Computed values

formula & symmetry & system & measured & method & result \\
\hline
antifluorite K$_{2}$S & - & P = 4 GPa & - & PBEsol & Hill shear modulus 9.46 GPa; VRH Young's modulus 26.15 GPa; second-order elastic constant C$_{11}$ 51.39 GPa; second-order elastic constant C$_{12}$ 29.94 GPa; second-order elastic constant C$_{44}$ 8.70 GPa \\
cubic Ag$_{2}$O & Pn-3m & P = 3 GPa & Ag2O (Pn-3m) at ambient pressure: volume 17.50 Å³/atom (diffraction) & WC & atomic volume 17 A^3/atom \\
orthorhombic BGaInP$_{3}$ & Imm2 & - & - & PBEsol & theoretical VBM–CBM gap 0.3 eV \\
Li2PtIn & F-43m & - & - & r²SCAN & density of states within about 0.2 eV of the Fermi energy 0.339 states/eV per atom; mean carrier speed at the Fermi energy 9.217 10⁵ m/s \\
zinc-blende LiI & F-43m & - & LiI (Fm-3m): bulk modulus 17.26 GPa (298 K, isothermal) & PET-OMAD-S (machine-learned potential) & bulk modulus K 15 GPa \\
delta-H$_{2}$Ti & - & - & formation enthalpy -144 kJ/mol (cubic, 298 K) & PET-OMat-S (machine-learned potential) & ΔH$_{f}$ -0.5 eV atom⁻¹ \\
perovskite CaCsF$_{3}$ & - & P = 4 GPa & - & HSE06 & theoretical VBM–CBM gap 9.7 eV \\
cubic Br$_{4}$Li$_{3}$Na & Pm-3m & - & - & PET-OMAD-S (machine-learned potential) & transverse wave speed c$_{T}$ in a polycrystalline solid 2.203 km s⁻¹; Debye temperature from elastic constants 261.3 K \\
L10 AuCu & - & +0.5% isotropic strain within the (001) plane & - & PBEsol+D3(BJ) & density of states within about 0.2 eV of the Fermi energy 0.306 states/eV per atom; mean carrier speed at the Fermi energy 10.93 10⁵ m/s; E$_{strained}$ − E$_{unstrained}$ 0.262 meV/atom; mean in-plane stress (negative in compression) 0.727 GPa \\
rhombohedral IPSr$_{2}$ & R-3m & - & - & PBEsol & ΔH$_{f}$ -1.5 eV atom⁻¹ \\
tetragonal Ge$_{2}$LaPd$_{2}$ & I4/mmm & - & - & PBEsol & lowest q = 0 optical phonon frequency ν$_{opt}$ (minus sign if imaginary) 49.87 cm^-1 \\
tetragonal AlB$_{2}$N$_{3}$ & I-4m2 & -0.5% isotropic strain within the (100) plane & - & GLLB-SC & hole effective mass (harmonic mean over directions) 0.739 m0 \\
orthorhombic BTi & Pnma & - & formation enthalpy -160 kJ/mol (298 K) & PBEsol & ΔH$_{f}$ -0.9 eV atom⁻¹ \\
alpha-GeTe & - & +0.8% isotropic strain within the (0001) plane & - & MACE-MPA-0 (machine-learned potential) & E$_{strained}$ − E$_{unstrained}$ 0.777 meV/atom; mean in-plane stress (negative in compression) 0.544 GPa \\
cubic Ga$_{2}$Hg & Fm-3m & - & - & PBEsol & lowest q = 0 optical phonon frequency ν$_{opt}$ (minus sign if imaginary) 111.4 cm^-1 \\
TaRuAl2 & I-4m2 & - & - & PBEsol & Debye temperature from elastic constants 356.4 K \\
rhombohedral F$_{2}$HLi & R-3m & - & formation enthalpy -945.3 kJ/mol (298 K) & PBE & ΔH$_{f}$ -2.3 eV atom⁻¹ \\
3C-CSi & - & P = 15 GPa & CSi (3C, F-43m) at ambient pressure: band gap 2.36 eV (300 K) & PBEsol & theoretical VBM–CBM gap 1.2 eV \\
wurtzite BP & - & - & BP (F-43m): volume 11.68 Å³/atom (diffraction) & r²SCAN & atomic volume 12 A^3/atom \\
tetragonal BCa$_{3}$N$_{3}$ & P4/mmm & -3.6% isotropic strain within the (001) plane & - & HSE06@PBE & theoretical VBM–CBM gap 1.6 eV \\
cubic diamond (C) & - & under uniaxial strain of +0.8% in the [001] direction & unstrained C (diamond, Fd-3m): electron mass 0.386 m_e (single crystal, conductivity, time-resolved cyclotron resonance) & PBEsol & CBM effective mass 0.39 m0 \\
YNiSb & F-43m & - & - & LDA & theoretical minimum vertical band gap 1.325 eV \\
tetragonal LiPS$_{4}$Zn & I-4 & P = 1.5 GPa & - & PBEsol & lowest q = 0 optical phonon frequency ν$_{opt}$ (minus sign if imaginary) 80.90 cm^-1; lattice thermal conductivity at 300 K, averaged over x, y and z 3.705 W/(m K); lattice thermal conductivity perpendicular to the c axis at 300 K 3.395 W/(m K); κ$_{L}$ along the c axis at 300 K 4.325 W/(m K); isotropic average of the lattice thermal conductivity tensor at 300 K in the absence of isotopic disorder 3.734 W/(m K) \\
tetragonal P$_{2}$Ru$_{2}$Sr & I4/mmm & - & - & r²SCAN & density of states within about 0.2 eV of the Fermi energy 0.308 states/eV per atom \\